Calculated properties

MnTe (space group #194), biaxial ε_∥ = +1.5%, (11-20) plane | MACE-MPA-0 (machine-learned potential) | volume: 24.3 Å^3/atom; vs expt.: unstrained MnTe (P63/mmc): volume 25.08 Å³/atom (diffraction)
TaNbVC2 (space group #160), uniaxial [0001] strain of +2.25% | r²SCAN | mean strain normal to the load axis: -0.593 %
Zn4SSe2Te (space group #156), biaxial ε_∥ = +0.8%, (0001) plane | PBEsol+D3(BJ) | m_e*: 0.12 m₀
ZnGeN2 (space group #160) | PET-OMAD-S (machine-learned potential) | isotropic shear modulus μ (Hill approximation): 77.78 GPa | Hill Young's modulus E_H: 200.5 GPa | elastic stiffness c11: 281.7 GPa | elastic stiffness c12: 111.5 GPa | elastic stiffness c13: 82.06 GPa | elastic stiffness c33: 308.2 GPa
layered LiCoO2 | GW (G0W0 from PBEsol) | theoretical direct gap E_g,dir: 1.863 eV
CuFeP (space group #189) | PBEsol | DOS near E_F (about ±0.2 eV): 0.543 states/eV per atom | spin polarization ratio near the Fermi energy: 2.65 % | highest spin moment of any atom: 1.925 Bohr magnetons
spinel NiCo2S4, uniaxial [110] strain of +1.6% | PBE | DOS near E_F (about ±0.4 eV): 0.541 states/eV per atom
Pd2TeSe3 (space group Pc), -4.5% biaxial strain in the (001) plane | r2SCAN+rVV10 | DOS near E_F (about ±0.4 eV): 0.356 states/eV per atom